Crystal & Space group & System & Method & Remark & V/N [Å³/atom] & experimental value \\
\hline
rock-salt CrN & - & - & LDA & not the ground state & 8.1 & volume 8.92 Å³/atom (diffraction) \\
orthorhombic Ir$_{2}$RuTiO$_{8}$ & Cmm2 & +1.6% uniaxial strain parallel to [010] & GGA-PBE & - & 11.0 & - \\
wurtzite ZnTe & P63mc & - & Stillinger-Weber (force field) & - & 28.4 & volume 27.59 Å³/atom (diffraction) \\
trigonal TiWSeTe$_{3}$ & P3m1 & under 2 GPa & rev-vdW-DF2 & - & 23.8 & - \\